Simulation summary

[TPSS] perovskite-type Mn4C (Pm-3m), -2% biaxial strain in the (111) plane (remark: doubtful): DOS within ~0.2 eV of E_F = 0.723 states/eV per atom, spin polarisation of the electronic states near the Fermi level = 38.42 %, maximum site-projected spin moment = 3.410 μ_B
[PBE] monoclinic Ti2WHfSi4 (Pm): DOS within ~0.2 eV of E_F = 0.544 states/eV per atom
[LDA] PdNiGeSi (Pmc21): DOS within ~0.2 eV of E_F = 0.294 states/eV per atom
[r2SCAN] hexagonal HgCuNa (P-6m2) (remark: doubtful): DOS within ~0.2 eV of E_F = 0.272 states/eV per atom, ⟨v_F⟩ = 10.28 10⁵ m/s
[LDA] tetragonal TiW2GeSi5 (I4mm): DOS within ~0.2 eV of E_F = 0.238 states/eV per atom
[rev-vdW-DF2] hexagonal TaWTe4 (P-6m2), (0001) in-plane biaxial strain of +3%: DOS within ~0.2 eV of E_F = 0.519 states/eV per atom, strain-induced change in total energy = 19.42 meV/atom, average of the two in-plane principal stresses (tension taken as positive) = 3.893 GPa
[optB88-vdW] hexagonal FeNi (P-6m2), [1-100]–[0001] shear strain: +4.5%: DOS within ~0.2 eV of E_F = 0.959 states/eV per atom, ⟨v_F⟩ = 3.074 10⁵ m/s, spin polarisation of the electronic states near the Fermi level = -52.88 %, maximum site-projected spin moment = 2.433 μ_B, strain-induced change in total energy = 4.478 meV/atom, shear stress τ = 2.833 GPa [experiment: unstrained FeNi (alloy, Fm-3m): ordered moment = 2.6 μB (for Fe, neutron diffuse scattering)]
[PBEsol] Ag3In4 (I4/mmm), -0.75% uniaxial strain along [001]: DOS within ~0.2 eV of E_F = 0.328 states/eV per atom
[rev-vdW-DF2] B2 AlSc (Pm-3m), lattice fixed to that of ScPt: DOS within ~0.2 eV of E_F = 0.364 states/eV per atom, VRH shear modulus G = 51.90 GPa, VRH Young's modulus = 133.5 GPa, C11 = 123.4 GPa, C12 = 94.50 GPa, C44 = 112.8 GPa
[RPBE] tetragonal MoTiN (I-4m2), ε_[001] = +1%, uniaxial: DOS within ~0.2 eV of E_F = 0.571 states/eV per atom
[rVV10] delta-tantalum mononitride (remark: doubtful): DOS within ~0.2 eV of E_F = 0.398 states/eV per atom
[LDA] cubic mercuric selenide (Fm-3m), lattice fixed to that of PbSe: DOS within ~0.2 eV of E_F = 0.701 states/eV per atom, ⟨v_F⟩ = 5.163 10⁵ m/s, C12 = 18.97 GPa, C44 = 15.83 GPa
[PBE] orthorhombic ZnNi2Mn (Pmmm): DOS within ~0.2 eV of E_F = 0.444 states/eV per atom, ⟨v_F⟩ = 4.496 10⁵ m/s, spin polarisation of the electronic states near the Fermi level = 4.78 %, maximum site-projected spin moment = 3.311 μ_B
[SCAN] CaZn2Cu3 (Cmmm), +3% uniaxial strain along [100], other dimensions held (remark: doubtful: the k-mesh, or the interpolation on it, may be too coarse): DOS within ~0.2 eV of E_F = 0.428 states/eV per atom
[LDA] tetragonal ZnAgMn6N2 (P4/mmm), +3% strain along the [110] axis, no transverse cell relaxation: DOS within ~0.2 eV of E_F = 0.988 states/eV per atom, spin polarisation of the electronic states near the Fermi level = -16.84 %, maximum site-projected spin moment = 2.736 μ_B, strain-induced change in total energy = 11.32 meV/atom, uniaxial stress (+ tensile, − compressive) = 11.22 GPa
[PBEsol] tetragonal gallium antimonide (I-4m2): DOS within ~0.2 eV of E_F = 0.406 states/eV per atom, ⟨v_F⟩ = 11.83 10⁵ m/s
[PBEsol] NbSeTe, two-dimensional structure, -2% equibiaxial in-plane strain: DOS within ~0.2 eV of E_F = 1.019 states/eV per atom, strain-induced change in total energy = 8.662 meV/atom, average in-plane stress (tensile positive) = -1.810 N/m
[revTPSS] orthorhombic SnZrS4 (Cmmm): DOS within ~0.2 eV of E_F = 0.065 states/eV per atom
[PBE+rVV10L] monoclinic ordered Zr0.25Ti0.75Si (Pm), (100) in-plane biaxial strain of +2.4%: DOS within ~0.2 eV of E_F = 0.322 states/eV per atom
[PBEsol] monoclinic GeWO5 (Pm), lattice fixed to that of SnWO5 (remark: doubtful): DOS within ~0.2 eV of E_F = 0.055 states/eV per atom
[r2SCAN] hexagonal Pt6Ge2Si (P-6): DOS within ~0.2 eV of E_F = 0.193 states/eV per atom
[r2SCAN] CsMn2P2 (I4/mmm), -2.25% biaxial strain in the (110) plane: DOS within ~0.2 eV of E_F = 0.549 states/eV per atom, spin polarisation of the electronic states near the Fermi level = -26.95 %, maximum site-projected spin moment = 2.232 μ_B [experiment: CsMn2P2 (I4/mmm): ordered moment = 2.94 μB (for Mn, at 3.5 K, by neutron diffraction, on a powder)]
[LDA] L12 PdAu3 (Pm-3m) (remark: doubtful): DOS within ~0.2 eV of E_F = 0.313 states/eV per atom
[revTPSS] orthorhombic ordered Hf0.5Ti0.5Si (Pmc2_1), ε_[010] = -2%, uniaxial: DOS within ~0.2 eV of E_F = 0.252 states/eV per atom
[vdW-DF] HAsTe3 (R-3), at 0.5 GPa: DOS within ~0.2 eV of E_F = 0.587 states/eV per atom
[PBE] gold: DOS within ~0.2 eV of E_F = 0.291 states/eV per atom, ⟨v_F⟩ = 13.29 10⁵ m/s, VRH shear modulus G = 18.62 GPa, VRH Young's modulus = 53.50 GPa, C11 = 154.9 GPa, C12 = 133.0 GPa [experiment: shear modulus = 28 GPa (fcc, polycrystal), Young's modulus = 81 GPa (hard), C11 = 186 GPa (fcc, single crystal, 298 K), C12 = 157 GPa (fcc, single crystal, 298 K)]
[r2SCAN] MoSb (P63/mmc): DOS within ~0.2 eV of E_F = 0.665 states/eV per atom, ⟨v_F⟩ = 3.905 10⁵ m/s
[PBE] tetragonal ZnPtLa2 (P4/mmm): DOS within ~0.2 eV of E_F = 0.930 states/eV per atom, ⟨v_F⟩ = 3.843 10⁵ m/s
[LDA] HfMoS4 (P-6m2), -1.5% biaxial strain in the (0001) plane (remark: doubtful): DOS within ~0.2 eV of E_F = 0.136 states/eV per atom
[PBEsol] cubic ordered W0.75Mo0.25 (Pm-3n): DOS within ~0.2 eV of E_F = 0.344 states/eV per atom
[LDA] hexagonal WNbTe4 (P-6m2), (0001) plane strained biaxially by -3%, remaining dimensions unchanged: DOS within ~0.2 eV of E_F = 0.667 states/eV per atom
[PBE] rock-salt hafnium monoboride (Fm-3m): DOS within ~0.2 eV of E_F = 0.556 states/eV per atom, ⟨v_F⟩ = 6.755 10⁵ m/s